In experiments on Cr2CaO4 (Pnma), the linear thermal expansion coefficient is 9.47 10⁻⁶/K (301 to 973 K, high-temperature synchrotron X-ray diffraction). HSE06 gives calcium-ferrite-type Cr2CaO4 a HSE06 share of the thermal expansion from γ > 0 modes offset by γ < 0 modes at 300 K of 0.00 % and a mean linear thermal expansivity at T = 300 K from fully quasi-harmonic HSE06 phonons of 7.5 ppm/K.